Calculations on Hf3S4Se2 [P-3m1] (+1.5% biaxial strain in the (0001) plane) with optB88-vdW yield a calculated smallest direct gap of 1.386 eV. Calculations on Ca5Ni2Sb [I4/mcm] with DFT (PBE) yield a volume of 27.1 Å³/atom. With DFT (PBE), we obtain for ScIn2AlO6 [Cm] a formation energy of -2.32 eV/atom. Calculations on wurtzite AlSb [P6_3mc] with GW (G0W0@PBE) yield a calculated band gap of 1.64 eV. As measured, AlSb (cubic, F-43m) has a band gap of 1.62 eV (298 K). With HSE06@PBE, we obtain for a 2D slab of MoSe2 a calculated smallest direct gap of 1.977 eV. Calculations on Zr [Ibam] with DFT (PBEsol) yield a volume of 22.4 Å³/atom. In experiments on Zr (Im-3m), the volume is 23.72 Å³/atom (diffraction). With DFT (PBE), we obtain for CoPt3Ni2Si3 [P3m1] a volume of 14.7 Å³/atom. Calculations on As8Te9 [R-3m] (-0.5% biaxial strain in the (0001) plane) with PBE+D3(BJ) yield a volume of 26.0 Å³/atom. Calculations on Sr3Si2P4 [C2/c] (on the lattice of Sr3Si2As4) with DFT (r2SCAN) yield a lowest optical phonon at the zone centre (negative if imaginary) of 52.01 cm⁻¹. With LDA (VWN), we obtain for CoAg2Al [P3m1] (remark: doubtful) a largest spin moment on one atom of 0.979 μB. Calculations on SiO2 [C2/c] with HSE06@PBE yield a calculated band gap of 7.49 eV. As measured, SiO2 (quartz, P3121) has a band gap of 9.0 eV (approximate). Calculations on ZrNF [P4_2/mmc] with DFT (PBEsol) yield a density of 6.061 g/cm³ and a mean distance to the nearest neighbour of 2.228 Å. Calculations on a 2D slab of ZrTiSn2Se8 with DFT (PBEsol) yield a mean distance to the nearest neighbour of 2.597 Å, a height between the outermost atoms of 3.201 Å, a lattice constant a of 6.442 Å, a lattice constant b of 7.500 Å and a mean distance from the Se site to its 3 nearest neighbours of 2.669 Å. With DFT (PBE), we obtain for CsBa2AsCl2 [P-6m2] an electron effective mass of 0.33 m_e. Calculations on ZnCd2SnO5 [P3m1] (in the unit cell of ZnGe2SnO5) with DFT-LDA yield a calculated band gap of 0.00 eV. With DFT (PBE), we obtain for In2AlAs3 [P3m1] a formation energy of -0.30 eV/atom.